With TM, we obtain for GaCu2Ca in #166 an average volume per atom of 18.5 Å3/atom.
With HSE06, we obtain for Sn2AuPd in #164 (under 2 GPa pressure) a DOS near EF (about ±0.2 eV) of 0.256 states/eV per atom and a ⟨vF⟩ of 13.10 10⁵ m/s.
Calculations on Sc2MgSiO6 in #148 with PBEsol yield a B0 of 152 GPa.
With MGGAC, we obtain for Al4PAsSb2 in I-42m an electron effective mass of 0.34 m_e.
Calculations on Au2V in #63 (-1.5% equibiaxial strain in (001)) with r2SCAN yield a computed band gap Eg of 0.00 eV.
With optPBE-vdW, we obtain for AgCa2LiCl6 in #146 (+2% equibiaxial strain in (0001)) a direction-averaged hole mass mh (harmonic mean) of 3.278 m_e, a strain energy per atom of 2.215 meV/atom and an average of the two in-plane principal stresses (tension taken as positive) of 0.792 GPa.
Calculations on Li2PbGeS3Se in Cmc21 (Cm order with 39% unlike pairs) with HSE06 yield a crystal density of 4.510 g/cm3, a ⟨dNN⟩ of 2.389 Å, a unit cell dimension a of 9.255 Å, a cell parameter along the b axis of 9.380 Å and a c lattice constant of 7.954 Å.
With PET-OMat-S (machine-learned potential), we obtain for Ga2In2Te5Se in P1 a lowest optical phonon frequency at Γ (imaginary shown as negative) of 29.77 cm⁻¹.
Calculations on OsMg6S6O2 in #139 with r2SCAN+rVV10 yield a maximum atom-resolved spin moment of 1.522 μB.
With TASK, we obtain for C8H12O4 in #2 (under 2 GPa pressure) (remark: doubtful) a direction-averaged hole mass mh (harmonic mean) of 2.243 m_e.
With PET-OMAD-S (machine-learned potential), we obtain for Al4Pd5Mg in #123 (remark: without LO-TO splitting) a top zone-centre optical mode of 320 cm⁻¹.
With SevenNet-0 (machine-learned potential), we obtain for Ga2Fe5Ge in #139 an average volume per atom of 12.2 Å3/atom.
Calculations on WSSe in P3m1 (+1.5% biaxial strain in the (0001) plane) with HSE06+D3 yield an electron effective mass of 0.35 m_e.
Calculations on Ru2B3 in #194 (+2% equibiaxial strain in (11-20)) with PET-MAD-S 1.6 (machine-learned potential) yield an average volume per atom of 9.6 Å3/atom. When unstrained Ru2B3 (P63/mmc) is measured, the volume is 9.36 Å³/atom (diffraction).
With HSE06+D3, we obtain for GeH3Cl in Cmc21 (at 2 GPa) a unit cell dimension a of 6.731 Å, a cell parameter along the b axis of 5.274 Å, a c lattice constant of 7.960 Å, a crystal density of 2.611 g/cm3, a ⟨dNN⟩ of 1.648 Å and a smallest first-neighbour distance of germanium of 1.509 Å.
With MS1, we obtain for Al2CuAgS4 in #121 (+1.5% equibiaxial strain in (001)) an electron effective mass of 0.25 m_e.
With r2SCAN0, we obtain for ordered PbZnSe1.75Te0.25 in #156 a computed lowest direct bandgap of 1.798 eV.
With PBEsol, we obtain for PbGeSi in #164 an average volume per atom of 26.0 Å3/atom.
Calculations on WO3 in #113 (-2.4% [001] uniaxial strain) with PET-OMat-S (machine-learned potential) (remark: doubtful) yield a strain energy per atom of 14.70 meV/atom and a σ_uniaxial (tensile > 0) of -13.18 GPa.
Calculations on CuPd5 in #65 (+1.5% equibiaxial strain in (001)) with MEAM (force field) yield a strain energy per atom of 2.366 meV/atom and an average of the two in-plane principal stresses (tension taken as positive) of 1.708 GPa.
With r2SCAN, we obtain for InB2N2P in P3m1 a DOS near EF (about ±0.4 eV) of 0.040 states/eV per atom.
Calculations on Rh4VTi3 in #139 with PBEsol+DMFT yield a maximum dynamically screened moment of a d shell in the paramagnetic state of 1.274 μB, an instantaneous d-shell moment (maximum over sites) of 2.212 μB and a quasiparticle mass renormalisation of 1.606.
With PET-OMat-S (machine-learned potential), we obtain for Co2ZrSiGe in #107 (remark: without LO-TO splitting) a top zone-centre optical mode of 473 cm⁻¹.
With SevenNet-l3i5 (machine-learned potential), we obtain for BaScCuSe3 in Cmcm (-1.5% uniaxial strain along [100]) an average volume per atom of 24.4 Å3/atom.